{"formula": "monoclinic V₂O₅", "sg": "#8", "xc": "r2SCAN+rVV10", "volume [Å³ per atom]": 13, "measured": "V2O5 (Pmmn): volume = 12.80 Å³/atom (292 K, diffraction)"}
{"formula": "tetragonal W₂GaSi₂", "sg": "#129", "case": "NSP calculation", "xc": "DFT-r2SCAN", "volume [Å³ per atom]": 14}
{"formula": "tetragonal SrLaCuN₂", "sg": "#129", "xc": "DFT-r2SCAN", "volume [Å³ per atom]": 18}
{"formula": "orthorhombic CaTi₂Te₅", "sg": "#63", "xc": "DFT-r2SCAN", "volume [Å³ per atom]": 29}
{"formula": "Cu5InO4", "sg": "P2/c", "xc": "r2SCAN+rVV10", "volume [Å³ per atom]": 13}
{"formula": "hexagonal AlGe₅", "sg": "#194", "xc": "DFT-r2SCAN", "volume [Å³ per atom]": 23}
{"formula": "trigonal Fe₂ScIrO₆", "sg": "#164", "xc": "DFT-r2SCAN", "volume [Å³ per atom]": 11}
{"formula": "tetragonal SrSnAs₂", "sg": "#122", "xc": "r2SCAN+rVV10", "volume [Å³ per atom]": 30}
{"formula": "rutile SnO2", "sg": "P42/mnm", "case": "no spin", "xc": "DFT-r2SCAN", "volume [Å³ per atom]": 12, "measured": "SnO2 (P42/mnm): volume = 11.97 Å³/atom (diffraction)"}
{"formula": "triclinic Sr₆(O₂)₇", "sg": "#2", "xc": "DFT-r2SCAN", "volume [Å³ per atom]": 15}
{"formula": "MgMoF8", "sg": "P4/mcc", "xc": "r2SCAN+rVV10", "volume [Å³ per atom]": 11}
{"formula": "tetragonal CsClO₄", "sg": "#130", "xc": "DFT-r2SCAN", "volume [Å³ per atom]": 18, "measured": "CsClO4 (F-43m): volume = 21.01 Å³/atom (diffraction)"}
{"formula": "orthorhombic CuZrO₃", "sg": "#62", "xc": "DFT-r2SCAN", "volume [Å³ per atom]": 10}
{"formula": "Mn5Al2Si3", "sg": "I4/mmm", "xc": "DFT-r2SCAN", "volume [Å³ per atom]": 13}
{"formula": "orthorhombic IrMoO₅", "sg": "#36", "xc": "r2SCAN+rVV10", "volume [Å³ per atom]": 11}
{"formula": "fluorite-type CoSi₂", "sg": "#225", "xc": "DFT-r2SCAN", "volume [Å³ per atom]": 13, "measured": "volume = 12.87 Å³/atom (diffraction)"}